Within HSE06, Ba2MgF6 (No. 139) is found to have a computed electronic band gap of 9.08 eV.
Ti3MnS6 (R-3) was studied in mBEEF, where its computed electronic band gap equals 0.00 eV.
Within TM, BaLaAlS4 (No. 11) is found to have a computed electronic band gap of 1.86 eV.
MnNi3S4 (No. 215) was studied in HSE06, where its computed electronic band gap equals 0.00 eV.
Within LAK, Sr2Pd4ZnGe3 (No. 115) (using the Sr2Pd4ZnSi3 cell parameters) is found to have a computed electronic band gap of 0.00 eV.
Nb2Ni2Zn3 (No. 12) was studied in PBEsol, where its computed electronic band gap equals 0.00 eV.
ZnSiP2 (No. 39) was studied in evGW0@r2SCAN, where its computed electronic band gap equals 0.92 eV. In the lab, ZnSiP2 (chalcopyrite, I-42d) shows a band gap of 2.07 eV (pseudodirect).
Ge2N2O (No. 36) ([100] axis strained by +1.5%, remaining dimensions unchanged) was studied in mBJ, where its computed electronic band gap equals 4.59 eV.
Within MVS, AuVF6 (No. 148) ([0001] axis strained by +3%, remaining dimensions unchanged) is found to have a computed electronic band gap of 1.04 eV.
Within HSE06, Sc6ZrTa (Pmm2) is found to have a computed electronic band gap of 0.00 eV.
BiNi2GaO6 (No. 146) ((11-20) in-plane biaxial strain of -3.6%) was studied in PBEsol, where its computed electronic band gap equals 0.00 eV.
Within DD-RSH-CAM, Cl (No. 14) is found to have a computed electronic band gap of 5.17 eV.
Within r2SCAN, LaLuCu2Ni2 (No. 164) is found to have a computed electronic band gap of 0.00 eV.
Within HSE06, KLiCrO4 (I-4) is found to have a computed electronic band gap of 4.60 eV.
fcc Ru ((111) in-plane biaxial strain of +0.5%) was studied in r2SCAN, where its computed electronic band gap equals 0.00 eV. Measurements on unstrained Ru (P63/mmc) find a band gap of 0 eV (a metal, no gap).
Cu2CrGaO4 (P-3m1) (spins up-up-down) was studied in r2SCANh, where its computed electronic band gap equals 2.46 eV. Experimentally, CuGa0.5Cr0.5O2 (alloy, rhombohedral delafossite, R-3m) has a band gap of 2.79 eV (film, 300 K, UV-Vis transmittance).